Computed values

| Crystal | Space group | Case | Functional | Remark | Result | experimental value |
|---|---|---|---|---|---|---|
| Cu3In | Pm-3m, #221 | in the unit cell of Cu3Ge | WC | - | density of states within about 0.2 eV of the Fermi energy 0.275 states/eV per atom; average Fermi velocity 11.94 10⁵ m/s | - |
| Ni (nickel) | Fm-3m, #225 | - | WC | - | DOS at the Fermi level 1.742 states/eV per atom; average Fermi velocity 2.825 10⁵ m/s; spin polarization around the Fermi energy -79.88 %; maximum spin magnetic moment on a single atom 0.653 μB | ordered moment 0.6 μB (fcc, for Ni, 0 K, neutron diffraction) |
| ZrGeTe | P4/nmm, #129 | - | LDA | - | stiffness matrix element C44 81.36 GPa | - |
| FeIrPdNi | Pmmm, #47 | - | MACE-MPA-0 (machine-learned potential) | - | V/N 13.4 Å³/atom | - |
| LuFe4Al8 | I4/mmm, #139 | at a pressure of 4 GPa | PBEsol | - | V/N 13.6 Å³/atom | LuFe4Al8 (I4/mmm) at ambient pressure: volume 14.77 Å³/atom (diffraction) |
| Ru3CoSi6 | P-4c2, #116 | - | PBE | - | maximum spin magnetic moment on a single atom 0.000 μB | - |
| TlBiS2 (thallium bismuth disulfide) | R-3m, #166 | - | r2SCAN | - | V/N 27.3 Å³/atom | volume 26.59 Å³/atom (295 K, diffraction) |
| ordered Sc0.8Al0.2N | R-3m, #166 | - | PET-OMAD-S (machine-learned potential) | without LO-TO splitting | highest Γ-point phonon frequency 681 cm-1 | - |